Simulation summary

With HSE, we obtain for IrTeI (F-43m, cubic) a calculated min. direct gap of 1.71 eV.
Measurements on MnTe (zincblende, F-43m) find a band gap of 3.18 eV (film, 10 K). With HSE, we obtain for zinc-blende manganese(II) telluride a calculated min. direct gap of 2.83 eV.
In experiments on GeO2 (rutile, P42/mnm), the band gap is 4.68 eV (10 K, optical absorption). With HSE, we obtain for germanium oxide (GeO2) (I213, cubic) a calculated min. direct gap of 5.67 eV.
Calculations on Cs3Ag3BiAs (R3m, rhombohedral) with r²SCAN+rVV10 yield a calculated min. direct gap of 1.68 eV.
Calculations on RbNaCdSe2 (P3m1, trigonal) with HSE yield a calculated min. direct gap of 1.64 eV.
Experimentally, BaAl2Se4 (P4/nnc) has a density of 4.18 g/cm³ (directly measured density). With HSEsol, we obtain for BaAl2Se4 (Cccm, orthorhombic) a calculated min. direct gap of 4.09 eV, a theoretical density of 4.28 g cm⁻³ and an E_hull (compound itself excluded from the hull) of -67 meV atom⁻¹.
With HSE, we obtain for NaSr2NI2 (P-3m1, trigonal) a calculated min. direct gap of 2.99 eV.
Calculations on chalcopyrite manganese silicon diphosphide with HSE yield a calculated min. direct gap of 2.28 eV.
Calculations on RbAgCrO4 (P31c, trigonal) with HSE yield a calculated min. direct gap of 3.57 eV.
Calculations on BeNi2F9 (P1, triclinic) with r²SCAN+U yield a calculated min. direct gap of 0.86 eV.
Experimentally, LuTaO4 (phase not stated) has a density of 9.75 g/cm³. Calculations on LuTaO4 (P21/m) with r²SCANh yield a calculated min. direct gap of 4.17 eV, a theoretical density of 11.76 g cm⁻³ and an E_hull (compound itself excluded from the hull) of 222 meV atom⁻¹.
With r²SCAN+rVV10, we obtain for LiCuO2 (C2/m, monoclinic) a calculated min. direct gap of 1.12 eV.
With HSE, we obtain for InGeTe3 (R-3, rhombohedral) a calculated min. direct gap of 1.28 eV and a calculated energy gap including spin-orbit interaction of 0.95 eV.
Calculations on scheelite-type potassium metaperiodate with HSE yield a calculated min. direct gap of 4.22 eV.
Calculations on olivine lithium magnesium orthophosphate with r²SCAN0 yield a calculated min. direct gap of 8.98 eV, a theoretical density of 3.06 g cm⁻³ and an E_hull (compound itself excluded from the hull) of -17 meV atom⁻¹.
With HSE, we obtain for trifluorosilane (SiHF3) (R3m, rhombohedral) a calculated min. direct gap of 10.32 eV.